[PET-MAD-S 1.6 (machine-learned potential)] SnGeTe2 in C2/m, ordered R-3m structure: volume per atom = 29 A^3/atom
[r2SCAN+rVV10] Li2MnCl4 in Cmmm: net magnetization = 0.7 μB per atom
[PW91] PbSnS2 in P4/mmm: bulk modulus K = 56 GPa
[GGA-PBE] zinc-blende GeC in F-43m: unit-cell edge length a = 4.607 Å, density = 5.749 g/cm^3, avg. NN distance rNN = 1.995 Å, shortest C nearest-neighbour distance = 1.995 Å, longest C bond length in the first coordination shell = 1.995 Å
[GW (G0W0 from PBEsol)] AlBNP in P3m1, (0001) biaxial strain, ε = -1%: computed bandgap energy = 1.9 eV
[PBE+D3(BJ)] CdZnSe2 in R3m, (0001) biaxial strain, ε = +2%: strain energy Es = 5.624 meV atom⁻¹, mean in-plane stress σ∥ (positive = tensile) = 1.816 GPa
[GGA-PBEsol] ScInTiSiO7 in P1, in the unit cell of ScInGeSiO7: computed bandgap energy = 3.5 eV
[GLLB-SC] Zn4SSe2Te in Pmm2, +2% strain along the [100] axis, no transverse cell relaxation: hole conductivity effective mass (directional harmonic mean) = 0.293 m₀
[GGA-PBE] Al3O4 in Imma: electronic density of states near the Fermi level (within about 0.4 eV) = 0.173 states/eV per atom
[GGA-PBE] BaNaAgSnSe4 in C2, under 4 GPa: minimum optical phonon frequency ω_min at the Γ point (imaginary modes negative) = 27.93 cm⁻¹
[GGA-PBEsol] 4H-SiC, -2.4% uniaxial deformation along [0001]: low-frequency dielectric constant = 11; vs observed: SiC (4H, P63mc): static permittivity 10 (298 K, undoped)
[RPBE] hexagonal V5Si3 (remark: doubtful: it includes the strain energy of another functional's geometry): ΔEf = -0.5 eV per atom; vs observed: V5Si3 (I4/mcm): formation enthalpy -94 kcal/mol (298 K)
[PET-MAD-S 1.6 (machine-learned potential)] AgIn2 in C2/m (remark: doubtful): ΔEf = 0.0 eV per atom
[mBJ] Zr2TiSiO8 in Cmm2: hole conductivity effective mass (directional harmonic mean) = 2.829 m₀
[MACE-MPA-0 (machine-learned potential)] SC16 AlAs: ΔEf = -0.3 eV per atom; vs observed: AlAs (F-43m): formation enthalpy -116.32 kJ/mol, or -0.60279 eV/atom (298.15 K)
[HSE06@PBE] α-cristobalite SiO2 in P4_12_12: computed bandgap energy = 7.5 eV; vs observed: SiO2 (amorphous): band gap 8.9 eV (approximate)
[r2SCAN+D4] Ga3AlO6 in R3, (0001) biaxial strain, ε = +0.8%: hole conductivity effective mass (directional harmonic mean) = 1.604 m₀, strain energy Es = 2.068 meV atom⁻¹, mean in-plane stress σ∥ (positive = tensile) = 4.287 GPa
[GGA-PBEsol] B1 PbS: computed bandgap energy = 0.2 eV; vs observed: band gap 0.41 eV (powder, diffuse reflectance)
[SevenNet-l3i5+D3(BJ) (machine-learned potential)] HfZr2TiO8 in I-42m, +3% uniaxial strain along [100]: volume per atom = 11 A^3/atom
[GGA-PBE] As2Se3, two-dimensional (2D) nanosheet, in the unit cell of As2S3: VBM depth below vacuum = 4.9 eV
[HSE] BaSrMoWO8 in I-4: computed bandgap energy = 5.5 eV
[GGA-PBEsol] Ge3Si3N8 in R3, -1.5% uniaxial strain along [0001]: mean transverse normal strain = 0.307 %
[AM05] Bi2Sb2S3Te2Se, two-dimensional (2D) nanosheet (remark: doubtful): conduction band minimum below the vacuum level = 4.2 eV
[SevenNet-0+D3(BJ) (machine-learned potential)] MgSiNSb in P3m1, -2% uniaxial strain along [0001] (remark: doubtful: it relaxed to a cell whose proportions differ from the given one's by over 8%): strain energy Es = 2.232 meV atom⁻¹, σ_uniaxial (tensile > 0) = -1.898 GPa
[GGA-PBEsol] GaAl7As8 in P-4m2, (001) biaxial strain, ε = +3%: minimum optical phonon frequency ω_min at the Γ point (imaginary modes negative) = 80.62 cm⁻¹
[GGA-PBE] marcasite-type FeSe2 in Pnnm, +3% uniaxial deformation along [001] (remark: doubtful): minimum optical phonon frequency ω_min at the Γ point (imaginary modes negative) = 145.1 cm⁻¹
[LDA] AuLiBrI in P3m1: hole conductivity effective mass (directional harmonic mean) = 0.581 m₀
[PET-OMat-S (machine-learned potential)] half-Heusler TiCoAs, under 2.5 GPa: volume per atom = 14 A^3/atom
[HSE06+D3(BJ)] Cd2Zn2S3Se in P3m1: computed lowest direct band-gap energy E_dir = 1.863 eV
[GGA-PBE] YFe4Si in P6/mmm: volume per atom = 14 A^3/atom
[HSE] YSc2GaN4 in I4/mmm: computed bandgap energy = 1.5 eV
[optB88-vdW] HfV4C3 in P63/mmc: electronic density of states near the Fermi level (within about 0.4 eV) = 0.712 states/eV per atom